At the DFT-PBEsol level, PbHfSi4N8 (Pm, monoclinic) shows a volume of 12.3 Å³/atom.

According to GFN1-xTB (tight binding), AlGaIn2As4 (R3m, rhombohedral) has a volume of 24.6 Å³/atom.

According to DFT-PBEsol, Ni3TeO6 (R3, rhombohedral) ((0001) in-plane biaxial strain of -2%) has a volume of 10.0 Å³/atom. When unstrained Ni3TeO6 (R3) is measured, the volume is 10.37 Å³/atom (292 K, diffraction).

At the DFT-PBEsol level, WGeSi (I4mm, tetragonal) ((001) in-plane biaxial strain of +1.5%) shows a volume of 14.5 Å³/atom.

At the DFT-PBE level, AlIn2SbAs2 (I-4m2, tetragonal) ((001) in-plane biaxial strain of -2%) shows a volume of 28.9 Å³/atom.

At the SevenNet-l3i5 (machine-learned potential) level, chalcopyrite InCuSe2 (at 2 gigapascals) shows a volume of 24.6 Å³/atom. Measurements on InCuSe2 (I-42d) at ambient pressure find a volume of 24.26 Å³/atom (diffraction).

According to Stillinger-Weber (force field), Zn8S7Se (P3m1) (-1.5% biaxial strain in the (0001) plane) has a volume of 19.9 Å³/atom.

According to GFN1-xTB (tight binding), CaF2-type NiSi2 has a volume of 15.0 Å³/atom. Experiment gives NiSi2 (Fm-3m) a volume of 13.17 Å³/atom (diffraction).